Calculated properties

AgAlSeTe (Cc) by DFT-LDA → theoretical band-gap energy 1.00 eV
Ba<sub>2</sub>Tl<sub>2</sub>O<sub>5</sub> (Ima2) by r2SCAN+SOC → theoretical band-gap energy 0.00 eV
Zr<sub>2</sub>MoAu (P4/mmm), shear strain of +2.25% between the [100] and [001] directions by hybrid DFT (HSE06) → theoretical band-gap energy 0.00 eV
Cu<sub>3</sub>SbS<sub>4</sub> (P-43m) by HISS (remark: doubtful) → theoretical band-gap energy 0.73 eV; vs expt.: Cu3SbS4 (famatinite, I-42m): band gap 0.74 eV (298 K)
Hf<sub>2</sub>TiRu<sub>3</sub>Fe<sub>3</sub>Ge<sub>3</sub> (Imm2) by vdW-DF2 → theoretical band-gap energy 0.00 eV
SrZn<sub>3</sub> (R-3m) by hybrid DFT (HSE06) → theoretical band-gap energy 0.00 eV
Y8Si5C (I-4), -1.2% biaxial strain in the (001) plane by WC → theoretical band-gap energy 0.00 eV
K2Cs2SSe (P4mm) by B1WC → theoretical band-gap energy 2.69 eV
InNbO<sub>4</sub> (F-43m) by hybrid DFT (HSE06) → theoretical band-gap energy 6.00 eV
MoBr6 (R-3), at 2 GPa by DFT (r2SCAN) → theoretical band-gap energy 0.24 eV
Nb<sub>3</sub>Rh (Fm-3m) by HISS → theoretical band-gap energy 0.00 eV; vs expt.: Nb3Rh (Pm-3n): band gap 0 eV (a metal, no gap)
InGaBi2 (P-4m2) by hybrid DFT (HSE06) → theoretical band-gap energy 0.00 eV
MgPb<sub>3</sub>Sn<sub>2</sub>Te<sub>6</sub> (C2/m) by HISS → theoretical band-gap energy 0.99 eV
CaCdSn2O6 (Imm2), on the lattice of CaMgSn2O6 by DFT (r2SCAN) → theoretical band-gap energy 2.54 eV
delafossite ScCuO2 (R-3m) by HISS → theoretical band-gap energy 4.28 eV; vs expt.: optical gap 3.88 eV (3-layer polytype, powder, UV-vis absorption spectra)
WAl (Pmma), constrained to the WIr lattice by hybrid DFT (HSE06) → theoretical band-gap energy 0.00 eV